First-principles data

copper tin oxide (CuSnO2) in I4mm, (100) face, thickness t = 7.7 Å
functional: PBE
E_vac − E_F: 4.76 eV

zirconium cobalt hydride (ZrCoH3) in Cmcm, (010) face, thickness t = 5.1 Å
functional: PBEsol
remark: doubtful
density of states N(E) averaged over approximately E_F ± 0.2 eV: 0.354 states/eV per atom

D022 Al3V in I4/mmm
functional: r2SCAN
cell length a: 3.744 Å
c: 8.241 Å
experiment: a = 3.777, c = 8.324 Å (powder X-ray diffraction)

Ga3Al2PAs4 in R3m, (11-20) surface, 6.0 Å film
functional: PBE+D3(BJ)
conduction band minimum below the vacuum level: 4.76 eV

ReMo3S6Se2 in Cm, neutral point defect Va_Mo (site 2 of 3), supercell size: 24 atoms, reference: pure elements
functional: PBE+D3(BJ)
remark: doubtful: it relaxed to a cell whose proportions differ from the given one's by over 8%
formation energy E_f: 5.49 eV

SiTe2(110) surface in I-42d, thickness t = 6.7 Å
functional: PBEsol
surface energy per unit area: 0.48 J m⁻²

CuBa2O2Se in P4/mmm, neutral point defect Ba_i, calculated in a cell of 24 atoms
functional: PBE
largest displacement magnitude among host-lattice atoms: 2.794 Å

Cs2FI in R-3m
functional: HSE06@PBE
calculated smallest direct gap: 4.499 eV